Benchmark for HgMoO4 (C2/c)

Volume: calculated: MACE-MPA-0 (machine-learned potential) 14.98 Å³/atom; vdW-DF3-opt1 13.61 Å³/atom; HISS 13.75 Å³/atom; r2SCAN 13.78 Å³/atom; r2SCAN+rVV10 13.41 Å³/atom; r2SCAN+D3(BJ) 13.56 Å³/atom; r2SCAN+U 13.77 Å³/atom; PBE 14.75 Å³/atom; r2SCANh 13.69 Å³/atom; r2SCAN+SOC 13.79 Å³/atom; r2SCAN+D3(BJ)-ATM 13.63 Å³/atom; PBEsol 13.59 Å³/atom; r2SCAN+D4 13.58 Å³/atom; HSE06 14.16 Å³/atom | measured: 13.58 Å³/atom (diffraction)